tetragonal Ir₃Co (I4/mmm, No. 139) (+2% strain applied along the [001] axis) was studied in MACE-MPA-0 (machine-learned potential), where its strain energy per atom equals 6.931 meV per atom and its uniaxial stress σ (positive in tension) equals 8.119 GPa.
Ba4Cu2Au (P1) (P1 order) was studied in optB88-vdW (remark: doubtful: it includes the strain energy of another functional's geometry), where its configurational energy (C2/m ordering taken as zero) equals -1.722 meV per atom.
Within OFR2, tetragonal MgPd₅Al₄ (P4/mmm, No. 123) ((100)-plane biaxial strain: -1%) is found to have a volume per atom of 14.3 A^3/atom.
Within SevenNet-l3i5 (machine-learned potential), rhombohedral KZnN₃O₆ (R3, No. 146) is found to have a lowest optical phonon frequency at Γ (imaginary shown as negative) of 68.26 cm^-1.
Within hybrid DFT (HSE06), cubic ZrB₁₂ (Fm3̄m, No. 225) (biaxially strained by +2.4% in the (111) plane, cell otherwise fixed) (remark: without LO-TO splitting) is found to have a maximum zone-center phonon frequency (no LO-TO splitting) of 1072 cm^-1. When unstrained ZrB12 (Fm-3m) is measured, the highest zone-centre phonon is 1090 cm⁻¹ (single crystal, polarised Raman scattering).
Within DFT (LDA), orthorhombic YbNiIn₂ (Cmcm, No. 63) is found to have a density of electronic states g(E) within roughly 0.2 eV on either side of the Fermi level of 1.760 states/eV per atom.
Within DFT (r2SCAN), Na2HgSiSSe3 (Cm) (on the lattice of Ag2HgSiSSe3) is found to have a median optical transition energy of 5.484 eV.
orthorhombic Co₆HfTaTiSi₆ (Fmm2, No. 42) was studied in HSE03, where its volume per atom equals 12.6 A^3/atom.
B2 MgLa was studied in MACE-MPA-0 (machine-learned potential), where its G_VRH equals 22.78 GPa, its Young's modulus E in the Hill approximation equals 57.05 GPa, its elastic stiffness constant C11 equals 54.11 GPa, its elastic stiffness constant C12 equals 30.49 GPa, its elastic stiffness constant C44 equals 35.31 GPa and its Hill-averaged Poisson ratio equals 0.252.
monoclinic ZnVPO₆ (Cm, No. 8) was studied in r²SCAN-L, where its heat of formation equals -2.07 eV atom⁻¹.
tetragonal Na₃TaS₄ (I4̄2m, No. 121) was studied in SCAN+rVV10 (remark: doubtful: it includes the strain energy of another functional's geometry), where its heat of formation equals -1.31 eV atom⁻¹.
orthorhombic MgSn₂Se₂Te (Fmm2, No. 42) was studied in hybrid DFT (HSE06), where its computed smallest valence-to-conduction band gap at the same k-point equals 0.540 eV.
Within MACE-MPA-0 (machine-learned potential), monoclinic Sr₂SnIrO₆ (C2/m, No. 12) is found to have a lowest optical phonon frequency at Γ (imaginary shown as negative) of 80.82 cm^-1.
Within CHGNet 0.3.0 (machine-learned potential), orthorhombic ordered W₁.₅Mo₀.₅Si (Fmm2, No. 42) (-2% strain applied along the [100] axis) is found to have a strain energy per atom of 2.007 meV per atom and a uniaxial stress σ (positive in tension) of -2.022 GPa.
α-As₂Te₃ was studied in HSE06+D3, where its volume per atom equals 28.6 A^3/atom. In experiments on it, the volume is 28.47 Å³/atom (diffraction).
hexagonal Ti₃Pd₁₃ (P6̄m2, No. 187) was studied in MACE-MPA-0 (machine-learned potential), where its G_VRH equals 63.48 GPa, its Young's modulus E in the Hill approximation equals 169.5 GPa, its elastic stiffness constant C11 equals 279.0 GPa, its elastic stiffness constant C12 equals 133.1 GPa, its elastic stiffness constant C13 equals 110.1 GPa and its elastic stiffness constant C33 equals 279.1 GPa.
tetragonal LaIrPdSb₂ (P4/nmm, No. 129) was studied in vdW-DF3-opt1, where its density of electronic states g(E) within roughly 0.2 eV on either side of the Fermi level equals 0.407 states/eV per atom.
Within r²SCAN50, orthorhombic ordered Ga₀.₅Al₀.₅As₀.₂₅Sb₀.₇₅ (Pmm2, No. 25) (Pm configuration) is found to have a computed band gap of 2.98 eV.
Within DD-r²SCANH, triclinic Si₆H₁₆O₄P₂ (P1̄, No. 2) is found to have a computed smallest valence-to-conduction band gap at the same k-point of 6.040 eV.
rhombohedral LiTiPb₂O₆ (R3, No. 146) was studied in DFT-PBEsol, where its lowest optical phonon frequency at Γ (imaginary shown as negative) equals 105.4 cm^-1.
Within r²SCAN0, monoclinic ordered Cd₀.₅Hg₀.₂₅Zn₀.₂₅S (Cm, No. 8) is found to have a computed smallest valence-to-conduction band gap at the same k-point of 2.571 eV.
CsIO3 (R3m) (-1.6% biaxial strain in the (0001) plane) was studied in BLYP, where its average electron effective mass equals 0.60 mₑ.
B2 MnPd ((001)-plane biaxial strain: +2.4%) was studied in hybrid DFT (HSE06) (remark: not the ground state), where its volume per atom equals 15.7 A^3/atom. When unstrained MnPd (Pm-3m) is measured, the volume is 15.63 Å³/atom (diffraction).
rhombohedral MnPtTe (R3m, No. 160) (-0.5% strain applied along the [11̄00] axis) was studied in hybrid DFT (HSE06), where its largest on-site spin moment equals 4.421 μ_B.